Within HSE06 hybrid DFT, a freestanding sheet of rhombohedral GST124 (space group R3m, #160) (1 layer) is found to have a calculated Eg (direct) of 0.671 eV.

A freestanding sheet of 3R-molybdenum diselenide (space group R3m, #160) (2 layers) was studied in PW91, where its calculated Eg (direct) equals 1.485 eV. In experiments on bulk MoSe2 (P63/mmc), the smallest direct gap is 1.47 eV (single crystal, optical absorption).

Within r2SCAN+rVV10, a freestanding sheet of hexagonal MoSSe (space group P63mc, #186) (1 layer) is found to have a calculated Eg (direct) of 1.787 eV.

monoclinic ordered W0.5Mo0.5S1.5Se0.5 (space group Pm, #6) was studied in HSEsol, where its calculated Eg (direct) equals 2.033 eV.

quartz (silica) (space group P3221, #154) was studied in HSE06@PBE, where its calculated Eg (direct) equals 8.093 eV. When SiO2 (P42/mnm) is measured, the optical gap is 8.75 eV (single crystal, 290 K, optical absorption threshold).

Within DFT (PBEsol), the (11-20) facet of trigonal Ga2AlPAs2 (space group P3m1, #156) (4.0 Å film) is found to have a calculated Eg (direct) of 1.841 eV.

The (010) facet of monoclinic CsGaSe3 (space group P21/c, #14) (6.4 Å film) was studied in DFT-LDA, where its calculated Eg (direct) equals 2.005 eV. Measurements on bulk CsGaSe3 (monoclinic, one-dimensional chains with diselenide units, P21/c) find a band gap of 2.17 eV (powder, UV/vis diffuse reflectance).

Within PBE0@PBE, the (010) facet of monoclinic Al2GeSiO7 (space group Cm, #8) (7.8 Å film) is found to have a calculated Eg (direct) of 5.625 eV.

Within HSE06+D3(BJ)-ATM, the (110) surface of HfPtS2Se2 (space group Imm2) (15.8 Å film) is found to have a calculated Eg (direct) of 1.048 eV.

Within DFT (PBE), the (11-20) facet of ilmenite potassium metaantimonate (8.2 Å film) is found to have a calculated Eg (direct) of 2.195 eV.

Within DFT (PBE), trigonal tin dioxide (space group P3221, #154) is found to have a calculated Eg (direct) of 1.882 eV. In the lab, SnO2 (P42/mnm) shows a band gap of 3.6 eV (bulk).

Within DFT (PBE), the (11-20) surface of Y2ScInN4 (space group R-3m) (6.8 Å film) is found to have a calculated Eg (direct) of 1.032 eV.

A sheet of 2H-PbI2 (space group P-3m1) (2 layers) was studied in PBE+D3(BJ), where its calculated Eg (direct) equals 2.467 eV. Experiment gives bulk PbI2 (P-3m1) a band gap of 2.6 eV (300 K).

The (001) facet of beta-gallium oxide (5.6 Å film) was studied in r2SCAN meta-GGA, where its calculated Eg (direct) equals 2.207 eV. When bulk Ga2O3 (β, C2/m) is measured, the smallest direct gap is 4.9 eV (ARPES).

The (001) facet of scheelite-type bismuth arsenate (5.8 Å film) was studied in HSE06 hybrid DFT, where its calculated Eg (direct) equals 4.305 eV.

A freestanding sheet of monoclinic ordered Sb2Se0.5Te2.5 (space group C2/m, #12) (2 layers) was studied in HSE06@PBE, where its calculated Eg (direct) equals 0.606 eV.

Within r2SCAN meta-GGA, rutile hafnium oxide is found to have a calculated Eg (direct) of 4.437 eV. Measurements on HfO2 (monoclinic, P21/c) find a smallest direct gap of 5.61 eV (powder, 300 K, diffuse reflectance).

Within PBE0@PBE, the (11-20) facet of hexagonal lanthanum oxysulfide (8.1 Å film) is found to have a calculated Eg (direct) of 4.687 eV.

Within PBEsol+D3(BJ), the (100) facet of monoclinic In2S2Se (space group C2, #5) (14.8 Å film) is found to have a calculated Eg (direct) of 0.497 eV.

A film, in (010) orientation, of InGaAlAs3 (about 10 Å thick ({100} on the underlying tetragonal axes), with P for the outermost As) was studied in HSE06@PBE, where its calculated Eg (direct) equals 1.566 eV.

A freestanding sheet of rhombohedral ordered Mo0.25W0.75S2 (space group R3m, #160) (2 layers) was studied in r2SCAN meta-GGA, where its calculated Eg (direct) equals 1.833 eV. In experiments on Mo0.25W0.75S2 (alloy, P63/mmc), the band gap is 2.27 eV (1 layer, 300 K, scanning tunnelling spectroscopy).

A freestanding sheet of 3R-indium monoselenide (1 layer) was studied in DFT-LDA, where its calculated Eg (direct) equals 1.731 eV. As measured, bulk InSe (rhombohedral, R3m) has a smallest direct gap of 1.35 eV.

The (001) facet of monoclinic ordered Rb0.5Li0.5F (space group C2/c, #15) (3.9 Å film) was studied in DFT (PBEsol), where its calculated Eg (direct) equals 5.119 eV.

Within HSE06@PBE, the (100) surface of Mg2SnSiN4 (space group I-4) (4.7 Å film) is found to have a calculated Eg (direct) of 1.741 eV.

A freestanding sheet of trigonal TiPBr (space group P3m1, #156) (3 layers) was studied in HSE06 hybrid DFT, where its calculated Eg (direct) equals 0.865 eV.

The (110) facet of c-boron nitride (7.6 Å film) was studied in non-SCC DFTB+LJ (tight binding), where its calculated Eg (direct) equals 4.847 eV. When BN (hexagonal (layered), P63/mmc) is measured, the smallest direct gap is 6.42 eV (film, 300 K, photocurrent excitation spectroscopy).

The (11-20) facet of rhombohedral InAl2BSb4 (space group R3m, #160) (8.4 Å film) was studied in r2SCAN meta-GGA, where its calculated Eg (direct) equals 0.875 eV.

The (0001) surface of SiSn (space group P-6m2) (13.9 Å film, hydrogen-capped) was studied in DFT (PBEsol), where its calculated Eg (direct) equals 0.243 eV.

Within r2SCAN+D3(BJ), a freestanding sheet of monoclinic TeSeO6 (space group C2, #5) (2 layers) is found to have a calculated Eg (direct) of 3.238 eV.

monoclinic In2AlPAs2 (space group Cm, #8) was studied in PBE+D3(BJ), where its calculated Eg (direct) equals 0.465 eV.

The (001) facet of alpha-cristobalite germanium dioxide (7.2 Å film) was studied in PBE+D3(BJ), where its calculated Eg (direct) equals 2.311 eV. In the lab, bulk GeO2 (rutile, P42/mnm) shows a band gap of 4.68 eV.

Within DFT (PBEsol), the (110) facet of tetragonal Na4H3F (space group P4/mmm, #123) (9.5 Å film) is found to have a calculated Eg (direct) of 3.449 eV.